CdZn3Se4 (space group P-4m2), +1.5% biaxial strain in the (110) plane, other dimensions held; CHGNet 0.3.0 (machine-learned potential); frequency of the lowest Γ-point optical mode (negative values denote imaginary frequencies) 25.10 cm⁻¹
rhombohedral ZnInAsSe (space group R3m), +1% (0001) biaxial strain; PBEsol+D3; energy difference ΔE with respect to the unstrained lattice 1.863 meV/atom; mean in-plane stress (negative in compression) 1.140 GPa
trigonal IrRh5Ni3 intermetallic (space group P31m); TASK; D(E) averaged from about 0.2 eV below to about 0.2 eV above EF 1.324 states/eV per atom; spin polarisation of the electronic states near the Fermi level -13.68 %; largest local spin magnetic moment μ_spin 0.888 μB
L12 Ni3Ge, -4.5% (111) biaxial strain; LDA; frequency of the lowest Γ-point optical mode (negative values denote imaginary frequencies) 166.3 cm⁻¹
orthorhombic Fr2Mn2Br5Cl (space group Amm2); HSE06 (remark: not the ground state); formation enthalpy -1.67 eV atom⁻¹
hexagonal Mg4TeSe3 (space group P63mc); r²SCAN; calculated E_gap 3.13 eV
GaAlSb2 (space group P21/m); PBEsol; modulus of rigidity (Hill average) 26.22 GPa; Hill Young's modulus EH 67.04 GPa; Hill-averaged Poisson ratio 0.278; empirically estimated Vickers hardness 3.960 GPa; longitudinal wave velocity of the polycrystalline aggregate 4.208 km/s; isotropic aggregate VS 2.332 km/s [experimental value: Al0.5Ga0.5Sb (alloy, F-43m): Knoop hardness 335 kgf/mm² (polycrystal)]
CrGaS3 (space group Cmc21); rVV10; bulk modulus 48 GPa
tetragonal CaRu2GeP (space group I4mm); PET-OMat-S (machine-learned potential) (remark: without LO-TO splitting); highest Γ-point phonon frequency 363 cm⁻¹
Au4CuIn (space group P3m1); PBEsol (remark: doubtful); cell volume per atom 16.9 Å³/atom
trigonal indium aluminum gallium antimonide (In3Al2GaSb6) (space group P31m), +0.75% (0001) biaxial strain; HSE06; calculated minimum direct energy gap 0.708 eV; energy difference ΔE with respect to the unstrained lattice 1.226 meV/atom; mean in-plane stress (negative in compression) 0.809 GPa
monoclinic SnSi4O9 (space group C2), at the lattice parameters of SnGe4O9; HSE06; calculated E_gap 5.03 eV
rhombohedral iridium nickel silicide (Ir4NiSi2) (space group R-3m), +1.5% (0001) biaxial strain; r²SCAN (remark: without LO-TO splitting); highest Γ-point phonon frequency 376 cm⁻¹
orthorhombic Cs2CaBrClI2 (space group Immm); r²SCAN+D3(BJ); formation enthalpy -2.30 eV atom⁻¹
rhombohedral lanthanum gold oxide (LaAuO2) (space group R-3m), +1% (0001) biaxial strain; HSE06; calculated E_gap 3.64 eV
PdNi2Al (space group P4/mmm), -1% uniaxial strain along [001]; r²SCAN; net spin moment 0.21 μB/atom
cubic TiAgNiAl intermetallic (space group F-43m), at the lattice parameters of TiRhNiAl; optB88-vdW; D(E) averaged from about 0.2 eV below to about 0.2 eV above EF 0.534 states/eV per atom; ⟨vF⟩ 3.354 10⁵ m/s; largest local spin magnetic moment μ_spin 0.000 μB
trigonal TaNbCSn (space group P-3m1); r²SCAN; formation enthalpy -0.46 eV atom⁻¹
hexagonal potassium silver fluoride (KAgF2) (space group P63/mmc), -3% (11-20) biaxial strain; HSE06+BSE; exciton binding energy (lowest direct state) 1.699 eV
c-boron monoarsenide; PET-OMat-S (machine-learned potential); directionally averaged lattice thermal conductivity κL at 300 K 1062 W m-1 K-1; average κL at 300 K (isotopically pure) 1207 W m-1 K-1 [experimental value: thermal conductivity 1000 W/(m K) (zincblende, single crystal, grown by chemical vapor transport)]
hexagonal tungsten molybdenum sulfide (WMoS4) (space group P-6m2), -2% uniaxial deformation along [11-20]; BEEF-vdW; frequency of the lowest Γ-point optical mode (negative values denote imaginary frequencies) 16.40 cm⁻¹
cubic Ta3Ru intermetallic (space group Fm-3m); HSE06 (remark: doubtful: it includes the strain energy of another functional's geometry); energy difference ΔE with respect to the P4/mmm phase 112.0 meV/atom
orthorhombic B19 titanium nickelide; EAM (force field) (remark: doubtful: it relaxed to a cell whose proportions differ from the given one's by over 8%); cell volume per atom 14.1 Å³/atom [experimental value: TiNi (P21/m): volume 13.64 Å³/atom (diffraction)]
Ba2SrIn (space group P4/mmm); r²SCAN; D(E) averaged from about 0.2 eV below to about 0.2 eV above EF 0.841 states/eV per atom; ⟨vF⟩ 3.054 10⁵ m/s; Drude plasma energy ħω_p averaged over directions 2.566 eV; in-plane Drude plasma frequency 2.790 eV; bare c-axis plasma frequency ωp,c 2.045 eV; ρ0λ averaged over transport directions 32.31 10⁻¹⁶ Ω m²